| Compound | Space group | Method | Volume per atom [Å³/atom] | measured |
|---|---|---|---|---|
| monoclinic KInS₂ | C2/c, monoclinic | SCAN | 28.1 | volume = 27.91 Å³/atom (diffraction) |